Simulation summary

Compound  Symmetry  Case  Functional  Remark  Result  experiment
ordered Ga0.5Al0.5N  Pmn2_1, orthorhombic  -  HSE06@PBE  -  theoretical band gap 4.3 eV  -
HfGeO4  Cmmm, orthorhombic  (100) facet, 9.9 Å thick film  BLYP  -  theoretical smallest direct gap 0.603 eV  -
SnSi5C6  P31m, trigonal  (10-10) facet, 14.3 Å thick film  DFT (LDA)  -  electron affinity 4.2 eV  -
BeNaAs  P6_3/mmc, hexagonal  (11-20) facet, 7.6 Å thick film  DFT-r2SCAN  -  mean distance to the nearest neighbour 2.358 Å; distance between the film's outermost nuclei 6.050 Å; shortest distance between two atoms 2.046 Å  -
La2Pt3AuSn2Si2  C2  -  DFT-PBEsol  -  density of states within about 0.4 eV of the Fermi level 0.484 states/eV per atom  -
Cd8S4Se3Te  Pm, monoclinic  -  PET-OMAD-S (machine-learned potential)  -  formation energy -0.6 eV/atom  -
VYSi2  Pmc2_1, orthorhombic  (010) facet, 10.7 Å thick film  DFT-PBE  -  density of states within about 0.2 eV of the Fermi level 0.868 states/eV per atom  -
PdSi  P213  (001) surface, 4.9 Å film  WC  doubtful: it includes the strain energy of another functional's geometry  surface energy 0.9 J/m2  -
GeBi2Te4  R-3m, rhombohedral  2D slab, 2-layer  rev-vdW-DF2  -  mean distance to the nearest neighbour 3.042 Å; height between the outermost atoms 24.93 Å; mean spacing of the layers 13.88 Å  -
LaLuCO  R3m  neutral La vacancy, 28-atom cell  DFT-PBEsol  doubtful: the moment doesn't fit the electron count, so bands are partly filled on this k-mesh  net spin moment of the cell 2.856 μB; largest spin moment on one atom 0.239 μB  -
orthorhombic GeS  Pnma, orthorhombic  2D slab, 4-layer  DFT-PBEsol  -  theoretical smallest direct gap 1.280 eV  bulk GeS (Pnma): smallest direct gap = 1.6 eV (single crystal, room-temperature absorption)
cuprite (Cu2O)  -  (111) facet, 4.9 Å thick film  PBEsol+U  -  theoretical band gap 1.1 eV  bulk Cu2O (Pn-3m): band gap = 2.17 eV (300 K, direct)